Computed values

[revTPSS] Ni2OSI2 [Pmm2]: density of states within about 0.2 eV of the Fermi level = 0.516 states/eV per atom
[LAK] YAl2Si2 [P-3m1], +1.2% uniaxial strain along [1-100]: density of states within about 0.2 eV of the Fermi level = 0.299 states/eV per atom
[PBE+D3(BJ)] Sn2NbSe3Te3 [P3m1, #156]: density of states within about 0.2 eV of the Fermi level = 0.597 states/eV per atom
[DFT (LDA)] WC [F-43m, #216]: density of states within about 0.2 eV of the Fermi level = 0.478 states/eV per atom, mean Fermi velocity = 4.751 10⁵ m/s
[DFT-PBE] Mn2FePd3 [Cmmm, #65]: density of states within about 0.2 eV of the Fermi level = 0.967 states/eV per atom, spin polarisation near the Fermi level = -8.73 %, largest spin moment on one atom = 3.441 μB
[DFT-PBEsol] AuCu6 [R-3m, #166], [0001] axis strained by -1.5%, remaining dimensions unchanged: density of states within about 0.2 eV of the Fermi level = 0.300 states/eV per atom, energy relative to the unstrained cell = 2.881 meV/atom
[DFT-PBEsol] Au2CuCl3 [P-3m1, #164] (remark: doubtful): density of states within about 0.2 eV of the Fermi level = 0.203 states/eV per atom
[DFT-PBEsol] ordered Sn0.5Ge0.125Si0.375 [R3m, #160], (0001) in-plane biaxial strain of +1%, no out-of-plane cell relaxation: density of states within about 0.2 eV of the Fermi level = 0.184 states/eV per atom, energy relative to the unstrained cell = 1.792 meV/atom, mean in-plane stress, positive in tension = 1.078 GPa
[DFT (r2SCAN)] B2 NiMn [Pm-3m, #221]: density of states within about 0.2 eV of the Fermi level = 0.529 states/eV per atom, mean Fermi velocity = 4.721 10⁵ m/s, spin polarisation near the Fermi level = -41.84 %, largest spin moment on one atom = 3.834 μB
[vdW-DF-cx] B2 LuMg [Pm-3m]: density of states within about 0.2 eV of the Fermi level = 1.120 states/eV per atom, mean Fermi velocity = 3.590 10⁵ m/s, shear modulus (Hill average) = 23.89 GPa, Young's modulus (Hill average) = 61.26 GPa, elastic constant C11 = 55.94 GPa, elastic constant C12 = 42.30 GPa
[DFT (r2SCAN)] Ba2BiNbO6 [P4/mmm]: density of states within about 0.2 eV of the Fermi level = 0.108 states/eV per atom
[DFT-PBE] WC-type VC: density of states within about 0.2 eV of the Fermi level = 0.779 states/eV per atom, mean Fermi velocity = 2.687 10⁵ m/s, spin polarisation near the Fermi level = -10.39 %, largest spin moment on one atom = 0.462 μB
[DFT-PBE] ScSe [Fm-3m, #225], fixed YSe cell: density of states within about 0.2 eV of the Fermi level = 0.838 states/eV per atom, mean Fermi velocity = 5.069 10⁵ m/s, shear modulus (Hill average) = 23.67 GPa, Young's modulus (Hill average) = 59.00 GPa, elastic constant C11 = 86.83 GPa, elastic constant C12 = 14.72 GPa
[DFT-PBEsol] In6GeS [P-6m2, #187]: density of states within about 0.2 eV of the Fermi level = 0.423 states/eV per atom
[DFT-PBE] InCu3O2 [R-3m, #166], at a pressure of 7.5 GPa: density of states within about 0.2 eV of the Fermi level = 0.124 states/eV per atom
[DFT-PBE] Co2MnGe [Fm-3m, #225]: density of states within about 0.2 eV of the Fermi level = 0.331 states/eV per atom, mean Fermi velocity = 5.014 10⁵ m/s, spin polarisation near the Fermi level = 91.60 %, largest spin moment on one atom = 2.975 μB [lab value: ordered moment 3.25 μB (for Mn, XMCD)]
[DFT (r2SCAN)] ordered Ta0.5Nb0.5C [P4/mmm, #123]: density of states within about 0.2 eV of the Fermi level = 0.321 states/eV per atom
[optB88-vdW] Cu2NiSb [Fm-3m, #225]: density of states within about 0.2 eV of the Fermi level = 0.386 states/eV per atom, mean Fermi velocity = 6.037 10⁵ m/s
[DFT-PBE] Ba2HfMnO6 [P4/mmm, #123] (remark: not the ground state; doubtful): density of states within about 0.2 eV of the Fermi level = 0.236 states/eV per atom, spin polarisation near the Fermi level = 71.49 %
[optB88-vdW] Fe2Si [P63/mmc, #194]: density of states within about 0.2 eV of the Fermi level = 1.017 states/eV per atom, spin polarisation near the Fermi level = -40.74 %, largest spin moment on one atom = 2.037 μB
[DFT-PBEsol] Pt2AgZn [Pmmm], -2% biaxial strain in the (100) plane: density of states within about 0.2 eV of the Fermi level = 0.331 states/eV per atom, mean Fermi velocity = 8.129 10⁵ m/s, energy relative to the unstrained cell = 10.66 meV/atom, mean in-plane stress, positive in tension = -5.741 GPa
[DFT (r2SCAN)] ZnSiBi2 [P4/mmm, #123]: density of states within about 0.2 eV of the Fermi level = 0.462 states/eV per atom
[LDA (VWN)] Mg2Sb [I4/mmm, #139]: density of states within about 0.2 eV of the Fermi level = 0.291 states/eV per atom
[PBE+D3(BJ)] TaMoSe4 [P-6m2, #187]: density of states within about 0.2 eV of the Fermi level = 0.441 states/eV per atom
[PBE+D3(BJ)] RbC8 [P6/mmm, #191], -3% (0001) biaxial strain (remark: doubtful): density of states within about 0.2 eV of the Fermi level = 0.195 states/eV per atom
[AM05] Ca2Y2CSb2 [P-6m2, #187] (remark: doubtful): density of states within about 0.2 eV of the Fermi level = 0.095 states/eV per atom
[GFN1-xTB (tight binding)] ZrWS4 [P-6m2, #187], +2% (0001) biaxial strain (remark: doubtful: it relaxed to a cell whose proportions differ from the given one's by over 8%): density of states within about 0.2 eV of the Fermi level = 0.199 states/eV per atom, energy relative to the unstrained cell = 8.874 meV/atom, mean in-plane stress, positive in tension = 3.640 GPa
[DFT-PBE] ordered Rb0.5Li0.5Au [P4/mmm, #123]: density of states within about 0.2 eV of the Fermi level = 0.205 states/eV per atom
[DFT-PBE] CSi7 [P3m1, #156]: density of states within about 0.2 eV of the Fermi level = 0.098 states/eV per atom
[DFT-PBE] ordered W0.5Mo0.5N [Pmma, #51]: density of states within about 0.2 eV of the Fermi level = 0.438 states/eV per atom
[DFT-PBEsol] NbZn3 [Pm-3m, #221], fixed MnZn3 cell: density of states within about 0.2 eV of the Fermi level = 0.297 states/eV per atom, mean Fermi velocity = 6.108 10⁵ m/s, shear modulus (Hill average) = 114.8 GPa, Young's modulus (Hill average) = 295.5 GPa, elastic constant C11 = 338.2 GPa, elastic constant C12 = 178.8 GPa
[DFT-PBEsol] shandite-type Ni3Sn2S2 [R-3m], +1% biaxial strain in the (10-10) plane, other dimensions held: density of states within about 0.2 eV of the Fermi level = 0.523 states/eV per atom, energy relative to the unstrained cell = 1.982 meV/atom, mean in-plane stress, positive in tension = 2.028 GPa